Simulation summary

r2SCAN meta-GGA gives hedenbergite (FeCaSi₂O₆) a shear modulus G of 57 GPa and an E-modulus of 147 GPa. When it is measured, the shear modulus is 61 GPa (hedenbergite).

r2SCAN meta-GGA gives In₅ZnS₈ (No. 216) a shear modulus G of 19 GPa and an E-modulus of 53 GPa.

r2SCAN meta-GGA gives Al₈Mn₄Ce (No. 139) a shear modulus G of 78 GPa and an E-modulus of 180 GPa.

r²SCAN+rVV10 predicts that IrSr₆Na₂ (No. 225) has a shear modulus G of 7 GPa and an E-modulus of 18 GPa.

r2SCAN meta-GGA gives Ta₃TiB₄ (No. 25) a shear modulus G of 222 GPa and an E-modulus of 527 GPa.

r2SCAN meta-GGA predicts that Zintl phase sodium thallide has a shear modulus G of 8 GPa and an E-modulus of 22 GPa.

r²SCAN+rVV10 predicts that Cu3TaTe3S (R3m) has a shear modulus G of 26 GPa and an E-modulus of 65 GPa.

r2SCAN meta-GGA gives ZrCaAs₂ (No. 166) a shear modulus G of 52 GPa and an E-modulus of 127 GPa.

r2SCAN meta-GGA predicts that Sn₃TiBa₄O₁₂ (No. 123) has a shear modulus G of 106 GPa and an E-modulus of 261 GPa.

r2SCAN meta-GGA gives Nb₆GeC₃ (No. 11) a shear modulus G of 52 GPa and an E-modulus of 144 GPa.

r2SCAN meta-GGA gives Ni₃Li₂F₈ (No. 12) a shear modulus G of 23 GPa and an E-modulus of 61 GPa.

r²SCAN+rVV10 predicts that La₅SbTe₄ (No. 139) has a shear modulus G of 28 GPa and an E-modulus of 72 GPa.

r²SCAN+U gives CoFeO(PO4) (Pnma) a shear modulus G of 55 GPa and an E-modulus of 147 GPa.

r2SCAN meta-GGA gives Ga3Se4 (Fd-3m) a shear modulus G of 21 GPa and an E-modulus of 56 GPa.

r2SCAN meta-GGA gives Al₂Nb₃ (No. 127) a shear modulus G of 104 GPa and an E-modulus of 258 GPa.

r²SCAN+U+rVV10 predicts that TiBa₂OF₆ (No. 9) has a shear modulus G of 32 GPa and an E-modulus of 83 GPa.

r²SCAN+rVV10 gives In₂Sr₃Ge (No. 63) a shear modulus G of 24 GPa and an E-modulus of 58 GPa.

r2SCAN meta-GGA gives B2 iron monosilicide a shear modulus G of 139 GPa and an E-modulus of 355 GPa. Experimentally, FeSi (P213) has a shear modulus of 116.5 GPa (ultrasonic interferometry with synchrotron X-rays) and a Young's modulus of 310 GPa.

r2SCAN meta-GGA predicts that InY₃N (No. 221) has a shear modulus G of 70 GPa and an E-modulus of 167 GPa.

r2SCAN meta-GGA predicts that GaPr₃Se₂ (No. 71) has a shear modulus G of 39 GPa and an E-modulus of 98 GPa.

r2SCAN meta-GGA gives MnCo5Ga6 (Immm) a shear modulus G of 69 GPa and an E-modulus of 183 GPa.

r2SCAN meta-GGA gives NiPdGe (P-62m) a shear modulus G of 54 GPa and an E-modulus of 146 GPa.

r2SCAN meta-GGA gives Y2IrGe (Amm2) a shear modulus G of 36 GPa and an E-modulus of 97 GPa.

r²SCAN+rVV10 predicts that rocksalt lanthanum arsenide has a shear modulus G of 45 GPa and an E-modulus of 112 GPa.

r2SCAN meta-GGA gives PdAu2Pb2 (C2/c) a shear modulus G of 16 GPa and an E-modulus of 45 GPa.

r²SCAN+rVV10 predicts that KCdScTe3 (Cmcm) has a shear modulus G of 14 GPa and an E-modulus of 36 GPa.

r2SCAN meta-GGA gives ScInS3 (R3c) a shear modulus G of 33 GPa and an E-modulus of 87 GPa.

r2SCAN meta-GGA gives AlGaCu₂S₄ (No. 82) a shear modulus G of 39 GPa and an E-modulus of 102 GPa.

r2SCAN meta-GGA predicts that GaInZn₂O₅ (No. 194) has a shear modulus G of 57 GPa and an E-modulus of 154 GPa.

r2SCAN meta-GGA gives Ga₃ZnSc₄ (No. 166) a shear modulus G of 45 GPa and an E-modulus of 114 GPa.

r2SCAN meta-GGA gives YGe₆₄ (No. 215) a shear modulus G of 34 GPa and an E-modulus of 86 GPa.

r2SCAN meta-GGA predicts that PtPa₂ (No. 69) has a shear modulus G of 48 GPa and an E-modulus of 130 GPa.